Calculated properties

1. Nb2CN (space group R-3m), (10-10) surface, 4.5-Å-thick slab: DFT (PBE) electron work function 4.25 eV
2. Fe3Ni, (111)-oriented film, thickness ~8 Å, Mo replacing the outermost Fe atoms: DFT (PBEsol) electron work function 5.27 eV
3. Ti3Co2NiSi3 (space group Amm2), (1 1 0) surface, 5.2-Å-thick slab: DFT (r2SCAN) electron work function 4.09 eV
4. Ca2ZnSn (space group Amm2), (0 1 0) surface, 6.5-Å-thick slab: DFT (LDA) electron work function 3.13 eV
5. Zr2CN (space group P4/mmm), (1 1 0) surface, 9.2-Å-thick slab: DFT (r2SCAN) electron work function 2.92 eV
6. LaIn3 (space group Pm-3m), (1 1 1) surface, 13.9-Å-thick slab: DFT (PBE) electron work function 3.55 eV
7. ZrTe2 (space group P-3m1), sheet, 2 layers: PBE+D3(BJ) electron work function 4.88 eV
8. delta′-dititanium nitride (space group I41/amd), (1 0 0) surface, 8.2-Å-thick slab: DFT (PBEsol) electron work function 3.31 eV
9. moncheite (platinum ditelluride), (10-10) surface, 7.0-Å-thick slab: DFT (PBE) electron work function 4.91 eV [experimental value: PtTe2 (1T, P-3m1): work function 4.65 eV (single crystal, (001) face, ultraviolet photoelectron spectroscopy)]
10. TaNbAsP (space group Imm2), (0 1 0) surface, 5.1-Å-thick slab: DFT (r2SCAN) electron work function 4.52 eV
11. LiIrGa2 (space group Fm-3m), (110) surface, 6.4 Å film: DFT (PBEsol) electron work function 4.42 eV
12. Sc2InN3 (space group C2/m), (1 0 0) surface, 14.4-Å-thick slab: DFT (PBEsol) electron work function 4.08 eV
13. titanium monosilicide, (010)-oriented film, thickness ~10 Å, Hf replacing the outermost Ti atoms: SCAN electron work function 3.48 eV
14. rocksalt yttrium antimonide (space group Fm-3m), (1 1 0) surface, 13.0-Å-thick slab: optB88-vdW electron work function 3.84 eV
15. C40 TaSi2 (space group P6422), (0001) surface, 8.7 Å film: DFT (PBEsol) electron work function 4.25 eV [experimental value: TaSi2 (P6222): work function 4.71 eV (298 K)]
16. dhcp potassium metal, (10-10) surface, 4.1-Å-thick slab: DFT (PBE) electron work function 2.34 eV [experimental value: K (bcc, Im-3m): work function 2.3 eV (polycrystal, photoelectric)]